Lattice constant c: calculated and measured

anti-Ruddlesden–Popper Ba4As2O: lab: 17.336 Å | calculated: GGA-PBEsol 17.13 Å
Sc2VRh5B2 (P4/mbm): lab: 3.095 Å (298 K) | calculated: r²SCAN 3.041 Å
IrTe2 (P-3m1): lab: 5.393 Å (CdI2 type) | calculated: GGA-PBEsol 5.326 Å; r2SCAN+D3(BJ) 5.409 Å; rev-vdW-DF2 5.432 Å; PBE+D3(BJ) 5.29 Å; GGA-PBE 5.509 Å; rVV10 5.565 Å
LuTi2Ga4 (I4/mmm): lab: 5.484 Å (YbMo2Al4 type) | calculated: r²SCAN 5.442 Å
CsDyS2 (P63/mmc): lab: 15.98 Å | calculated: GGA-PBEsol 15.8 Å
Li3CaMnN3 (R-3): lab: 18.56 Å (single crystal, 295 K, single-crystal X-ray diffraction) | calculated: GGA-PBE 18.51 Å
IrTe6Br3 (R-3c): lab: 9.848 Å (X-ray cell quoted from ICSD 423673) | calculated: r2SCAN+rVV10 9.845 Å
D022 VPt3: lab: 7.824 Å (diffraction); 7.796 Å (diffraction) | calculated: r²SCAN 7.904 Å; revPBE+D3 7.783 Å; HSE06+D3 7.765 Å; LDA 7.743 Å; GGA-PBE 7.919 Å; B3LYP 8.021 Å; HSE06 7.886 Å; GGA-PBEsol 7.812 Å